- Pt2Se3 (space group R-3m), (0001) surface: RPBE adsorption energy of atomic oxygen at the GGA-RPBE level 2.44 eV, *CO adsorption energy ΔE from RPBE -0.01 eV, ΔE_O* − ΔE_CO* from RPBE 2.45 eV
- Fe3Ga2 (space group R-3m): r2SCAN crystal density 7.44 g/cm³, ΔE vs. competing phases 64 meV/atom, crystal binding energy relative to isolated atoms 3.99 eV/atom, D(EF) 0.48 per eV per atom
- tetragonal Hf4ZnGa11 (112) surface (space group #99): r2SCAN surface energy γ 1.4 J/m²
- Ca2Rh (space group Fm-3m): r²SCAN, harmonic min ω_opt(Γ) (r2SCAN, < 0 if imaginary) 131 cm^-1, highest optical phonon frequency at the Gamma point calculated with r2SCAN without LO/TO splitting 199 cm^-1, lowest phonon frequency at cell-doubling wave vectors from r2SCAN (negative values denote imaginary modes) 6 cm^-1, r2SCAN most negative phonon frequency (0 if no imaginary modes) 0 cm^-1, ω_max (r2SCAN) 230 cm^-1, avg. phonon freq. (DFT, r2SCAN) 124 cm^-1
- cubic Gd3InN (110) surface (space group #221): r2SCAN work function 2.6 eV
- monoclinic Ba3In2(AsO4)4 (space group #14): HSE06 calculated Eg 5.0 eV
- tetragonal ZnNiGeO4 (space group #91): r²SCAN+U modulus of rigidity (G) 83 GPa, Young's modulus (Y) 218 GPa
- BaGe7P10 (space group P1): HSE06 calculated Eg 1.3 eV
- monoclinic CaNdMnTiO6 (space group #7): r2SCAN (remark: 4f moments left out) magnetic moment 0.0 μB per atom
- tetragonal HoCoC (001) surface (space group #131): r2SCAN surface energy γ 2.0 J/m²
- patronite VS4 (space group C2/c): r²SCAN+rVV10 largest local moment 0.96 μB, saturation magnetisation μ_0M_s 0.00 T, energy gain of the FM state over the most stable alternative spin configuration -117 meV per magnetic atom
- ZnPtF6 (space group R-3): r²SCAN+rVV10 cell volume per atom 12 A^3/atom; vs lab value: volume 12.37 Å³/atom (diffraction)
- triclinic Ag2HgSnSe2S2 (space group #1): r²SCAN+rVV10 crystal density 6.17 g/cm³, ΔE vs. competing phases 25 meV/atom, crystal binding energy relative to isolated atoms 3.04 eV/atom
- CaTi2O5 (space group Pmmn): r²SCAN (on a learned potential's structures, which DFT didn't relax again where its forces were small, with any size correction from that potential's own relaxations) diffusion barrier of interstitial copper along the most favourable path 0.086 eV
- tetragonal K2CdGeS4 (space group #121): r²SCAN+rVV10 crystal density 3.40 g/cm³, ΔE vs. competing phases -5 meV/atom, crystal binding energy relative to isolated atoms 3.48 eV/atom
- Ba2CaMoO6 (space group Fm-3m): HSE06 magnetic moment 0.0 μB per atom